1. InGa₂AsSb₂ in #119: r2SCAN B0 55 GPa
2. SiGe in #194: PW91 (remark: doubtful: it includes the strain energy of another functional's geometry) relative energy E_rel (reference: P3m1 structure) 346.3 meV per atom
3. RuNiGe2 in Pmc21, +1.2% biaxial strain in the (001) plane: r2SCAN average volume per atom 14 Å3/atom
4. TiMo in Cmmm, at 16 GPa: revTPSS DOS at the Fermi level 1.049 states/eV per atom, mean Fermi velocity ⟨vF⟩ 4.918 10⁵ m/s
5. ScTaC₂ in #194, -0.5% isotropic strain within the (11-20) plane: PBE calculated E_gap 0.0 eV
6. W₂O₃Te₃ in #65: PET-OMAD-S (machine-learned potential) (remark: without LO-TO splitting) highest Γ-point phonon frequency 718 1/cm
7. Cs2CuSbF6 in P4/mmm, at 2.5 GPa: PBEsol volume change -10.32 %
8. MgAl₂ in #69: r2SCAN cell parameter a 4.097 angstrom, unit-cell edge length b 4.098 angstrom, c 12.69 angstrom, density 2.440 g cm⁻³, mean nearest-neighbor separation 2.862 angstrom
9. rock-salt yttrium antimonide in #225: PBE average volume per atom 30 Å3/atom [measured: volume = 29.28 Å³/atom (diffraction)]
10. MnS (manganese sulfide) in #194: PBE average volume per atom 16 Å3/atom [measured: MnS (F-43m): volume = 21.95 Å³/atom (diffraction)]
11. TiAg in Pm-3m: WC elastic stiffness coefficient c12 126.5 GPa, largest atomic spin magnetic moment 0.919 μ_B, polycrystalline Poisson's ratio ν (Hill average) 0.381
12. KBr (potassium bromide) in #225, cell parameters taken from RbBr: PET-OMat-S+D3(BJ) (machine-learned potential) (remark: without LO-TO splitting) highest Γ-point phonon frequency 80 1/cm [measured: KBr (Fm-3m): highest zone-centre phonon = 115 cm⁻¹ (film, far-infrared transmission)]
13. In₂V₂O₃S₃ in #5, nonmagnetic calculation: PBE+U (remark: doubtful: it includes the strain energy of another functional's geometry) energy relative to the ferromagnetically initialized configuration 1274 meV per V atom
14. Ca₃ZnMnO₆ in #167: PBE+U largest atomic spin magnetic moment 3.030 μ_B [measured: ordered moment = 2.36 μB (for Mn, at 5 K, by neutron diffraction, on a powder)]
15. PbCdF4 in P4/mmm: PET-MAD-S 1.6 (machine-learned potential) wavenumber of the lowest-lying optical phonon at the Brillouin zone centre (negative if imaginary) 82.50 1/cm
16. SnGeSi14 in P-42m: SCAN calculated E_gap 0.5 eV
17. BN (boron nitride) in #187, ε_biax = +3% in the (0001) plane, all other strains zero: rev-vdW-DF2 (remark: without LO-TO splitting) highest Γ-point phonon frequency 1187 1/cm [measured: unstrained BN (hexagonal, AA' stacking, P63/mmc): highest zone-centre phonon = 1366 cm⁻¹ (Raman spectroscopy)]
18. TlGa₃AlSb₅ in #160: PET-MAD-S 1.6+D3(BJ) (machine-learned potential) (remark: without LO-TO splitting) highest Γ-point phonon frequency 320 1/cm
19. TiNiSi₂ in #123: PBE wavenumber of the lowest-lying optical phonon at the Brillouin zone centre (negative if imaginary) 46.85 1/cm
20. galena (lead sulfide), +2.4% [001]/[110] shear strain: PBE mean nearest-neighbor separation 3.004 angstrom, d_min(Pb–first shell) 3.004 angstrom, first-shell Pb bond distance (max.) 3.005 angstrom
21. Li₄Mn₄PAs₃ in #38: MACE-MPA-0 (machine-learned potential) B0 69 GPa
22. PdAu₂In₃ in #160, P = 4 GPa: PBEsol electronic density of states near the Fermi level (within about 0.2 eV) 0.383 states/eV per atom
23. Pb₃SnTi₂O₉ in #65: MACE-MPA-0 (machine-learned potential) (remark: without LO-TO splitting) highest Γ-point phonon frequency 769 1/cm
24. TaMo3Se8 in Imm2, -0.5% biaxial strain in the (010) plane: PBE+D3(BJ) (remark: doubtful) electronic density of states near the Fermi level (within about 0.4 eV) 0.275 states/eV per atom
25. beta-gallium nitride: HSEsol calculated E_gap 2.7 eV [measured: band gap = 3.23 eV (zincblende, direct, modulated photoreflectance)]
26. Li₂SiO₃ (lithium metasilicate) in #36, -2.4% isotropic strain within the (100) plane: LDA wavenumber of the lowest-lying optical phonon at the Brillouin zone centre (negative if imaginary) 215.1 1/cm, average electronic part of the relative permittivity 2.766, zero-frequency electronic refractive index (directional average) 1.663 [measured: unstrained Li2SiO3 (Cmc21): refractive index = 1.611 (at 589 nm, greatest principal value, quoted from Merwin in Kracek)]
27. CoPt in Pm-3m: PBEsol density 16.15 g cm⁻³, mean nearest-neighbor separation 2.570 angstrom, cell parameter a 2.967 angstrom, average Pt-site bond length (8 nearest neighbors) 2.570 angstrom [measured: CoPt (P4/mmm): density = 15.5 g/cm³ (permanent magnet grade)]
28. HfMoS₄ in #6, +2% isotropic strain within the (001) plane: PBE+D3(BJ) cell parameter a 5.949 angstrom, unit-cell edge length b 3.367 angstrom, c 6.109 angstrom, density 5.764 g cm⁻³, mean nearest-neighbor separation 2.457 angstrom, d_min(Hf–first shell) 2.523 angstrom
29. Hg₅S₃Se₂ in #160, +1% isotropic strain within the (0001) plane: MACE-MPA-0+D3(BJ) (machine-learned potential) strain energy 1.293 meV per atom, mean in-plane stress (negative in compression) 0.753 GPa
30. YSc2GaN4 in Cm: PET-MAD-S 1.6 (machine-learned potential) average volume per atom 12 Å3/atom
31. AlB₅N₆ in #156: GFN1-xTB (tight binding) calculated E_gap 0.8 eV
32. CdHgS2 in R3m: HSE06+D3(BJ) calculated E_gap 1.2 eV